DFT results

1. Na2TiMoO6 in R3: GW (G0W0 from PBEsol) calculated Eg 3.31 eV
2. ordered MoS1.5Se0.5 in Pmn2_1, #31, atomically thin sheet, 1 layer thick: HSE06@PBE calculated Eg 2.28 eV [measured: MoS1.5Se0.5 (alloy, P63/mmc): optical gap 1.79 eV (1 layer, photoluminescence)]
3. Ge5SnSiC5 in Pm: r2SCAN calculated Eg 0.00 eV
4. antifluorite Li2O: PBE0@PBE calculated Eg 7.36 eV [measured: band gap 8.0 eV (single crystal)]
5. GaB2As3 in Cmc2_1, #36, (110) face, 10.7 Å thick: PBE+D4 calculated Eg 0.87 eV
6. AlBP2 in C2/m, #12, (100) face, 5.9 Å thick: PBEsol calculated Eg 0.00 eV
7. gray As in R-3m: vdW-DF2 calculated Eg 0.00 eV [measured: As (amorphous): band gap 1.18 eV (300 K)]
8. ordered Ta0.5Nb0.5S2 in P2/m, #10, atomically thin sheet, 2-layer slab: RPBE calculated Eg 0.00 eV
9. NaC in Immm, #71: HSEsol calculated Eg 4.69 eV
10. Sb2S3 in Pnma, #62, atomically thin sheet, 2-layer slab: r2SCAN calculated Eg 1.43 eV [measured: bulk Sb2S3 (Pnma): band gap 1.68 eV]
11. ordered KTa0.5Nb0.5O3 in Fm-3m, #225: revPBE calculated Eg 1.90 eV [measured: KTa0.5Nb0.5O3 (alloy): band gap 3.6 eV]
12. PbCdSeTe in R3m, (11-20) surface, 8.7 Å film: HSE06@PBE calculated Eg 2.25 eV
13. NiAsSe3 in C2/m, #12: LDA calculated Eg 0.00 eV
14. Sb2Se3 in Pnma, #62, atomically thin sheet, 1 layer thick: HSE06 calculated Eg 1.37 eV [measured: bulk Sb2Se3 (Pnma): band gap 1.2 eV (300 K)]
15. diamond cubic Si: HSE06@PBE calculated Eg 1.13 eV [measured: band gap 1.12 eV (adamantine, 300 K)]
16. MgInAlO4 in R3m, (11-20) surface, 8.2 Å film: PBEsol calculated Eg 1.90 eV
17. ordered Hf0.75Zr0.25 in P-6m2, #187, (11-20) face, 8.0 Å thick: PBE calculated Eg 0.00 eV
18. β-GaS in P6_3/mmc, #194: HSE06@PBE calculated Eg 2.26 eV [measured: band gap 2.5 eV]
19. ordered SrZr0.5Ti0.5O3 in P4/mmm, #123: HSE06 calculated Eg 3.81 eV
20. Hf3MoN2 in C2, #5: PBEsol calculated Eg 0.00 eV
21. InGaAlP3 in Cm, #8, (010) face, 3.9 Å thick: r2SCAN calculated Eg 2.35 eV
22. Ta, film with its surfaces parallel to the (111) planes, thickness ~13 Å, Au replacing the outermost Ta atoms: PBEsol calculated Eg 0.00 eV
23. Hf3CoPd2Ge3 in Amm2, #38: LDA calculated Eg 0.00 eV
24. EuAl4 in I4/mmm, #139, (100) face, 4.3 Å thick: LDA calculated Eg 0.00 eV